Computed values

r2SCAN predicts that Cu6Pm5 (010) (space group Cmmm, orthorhombic) has a surface energy of 0.80 J/m².
r²SCAN+rVV10 gives As4CdIn4Se (space group R3m, rhombohedral) a volume of 28.2 Å³ per atom.
derived from the RPA on the volume (on r²SCAN's orbitals) gives AuGaO2 (space group P63/mmc, hexagonal) a density by the RPA of 10.302 g/cm³.
r2SCAN predicts that CoAsS (space group Pca21) has a volume of 14.4 Å³ per atom. In experiments on it, the volume is 14.51 Å³/atom (diffraction).
AFQMC on cohesion (against r²SCAN) predicts that lithium zinc germanate (space group Pc, monoclinic) has a correction by AFQMC to the cohesive energy of 0.03 eV per atom.
r²SCAN+rVV10 predicts that copper disulfide (space group Pnnm, orthorhombic) has a shear modulus of 38 GPa and a Young's modulus of 99 GPa.
r2SCAN predicts that HfPtGa (space group Pnma) has a volume of 17.3 Å³ per atom.
r2SCAN gives TiFe6Al6 (space group Immm) an energy of formation of -0.29 eV per atom.
r²SCAN+U predicts that barium hexatitanate (space group P-1, triclinic) has a bulk modulus of 139 GPa.
PBEsol predicts that TiSi2-type titanium digermanide has a bulk modulus of 126 GPa.
r2SCAN predicts that O7Sr3Ta2 (space group I4/mmm, tetragonal) has a density of 7.31 g/cm³, an energy above competing phases of 77 meV/atom, a cohesive energy of 6.51 eV/atom and a states at Fermi level of 0.20 per eV per atom.
r²SCAN+rVV10 predicts that SnTl4 (space group R-3m, rhombohedral) has a density of 10.89 g/cm³, an energy above competing phases of 38 meV/atom, a cohesive energy of 2.54 eV/atom and a states at Fermi level of 0.40 per eV per atom.
HSE06+D3 predicts that BaS3Sn (space group Pnma, orthorhombic) has an energy of formation of -1.39 eV per atom.
r2SCAN predicts that Be2GeSiN4 (space group I-4) has a density of 4.15 g/cm³, an energy above competing phases of 7 meV/atom and a cohesive energy of 5.49 eV/atom.
r2SCAN predicts that Na4O3Sn (space group Cc, monoclinic) has a bulk modulus of 39 GPa.
r2SCAN predicts that the (130) surface of Y3C2 (space group C2/m) has a work function of 2.60 eV.
HSE06 predicts that sodium metaphosphate (space group P-1, triclinic) has a calculated least direct gap of 7.33 eV.
r²SCAN+U gives FeO6SbTi (space group P42nm, tetragonal) a volume of 10.9 Å³ per atom.
r2SCAN gives NdTh5 (space group P4/mmm, tetragonal) an energy of formation of 0.02 eV per atom.
r²SCAN+rVV10 gives AcBi3S6 (space group P21/m) a calculated band gap of 1.65 eV.
r²SCAN+rVV10 predicts that Bi5Hg2In (001) (space group Cm, monoclinic) has a surface energy of 0.47 J/m².
DFT (HSE06) predicts that O6ScV2 (space group Cm, monoclinic) (start: HSE06) has a band gap of the HSE06 run from which G0W0 starts of 2.40 eV.
r²SCAN+U gives HfO4V (space group C2/m, monoclinic) (remark: the magnetic order is undecided) a largest atomic moment of 0.74 μB, a magnetisation of 0.15 T and a lead of parallel spins over the best other order of 0.0 meV per magnetic atom.
r2SCAN predicts that the (211) surface of TiV5 (space group P-1) has a work function of 4.41 eV.
RPA on RPBE's orbitals, for r²SCAN's lowest face predicts that calcium oxide has a surface energy by the RPA of 0.85 J/m².
G0W0 from r²SCAN (with r²SCAN's spin-orbit coupling added) predicts that CsO8P2Ta (space group P-3m1, trigonal) has a calculated least direct gap by G0W0 with spin-orbit coupling of 6.27 eV and a calculated excess of the least direct gap over the band gap by G0W0 with spin-orbit coupling of 0.04 eV.
AFQMC on cohesion (with the RPA's size correction) predicts that scheelite-type barium molybdate (space group I41/a, tetragonal) has a cohesive energy by AFQMC of 5.91 eV per atom and a share of the cohesive energy that comes from correlation of 49.1 %.
PBE0 predicts that petedunnite (CaO6Si2Zn) (space group C2/c, monoclinic) has a calculated least direct gap of 7.08 eV, a density of 3.82 g/cm³ and an energy above competing phases of 31 meV/atom.
r2SCAN predicts that CuFNbO3 (space group P-1, triclinic) has a net moment of 0.00 μB per atom.
r²SCAN+U gives CaMoO3 (space group Pnma) a calculated least direct gap of 1.29 eV.
HSE06, with r²SCAN's spin-orbit correction predicts that half-Heusler GePdZr has a calculated band gap in the cell of 0.84 eV.
r2SCAN predicts that Fe2Ga3Mn4 (space group I4/mmm, tetragonal) has a volume of 13.6 Å³ per atom.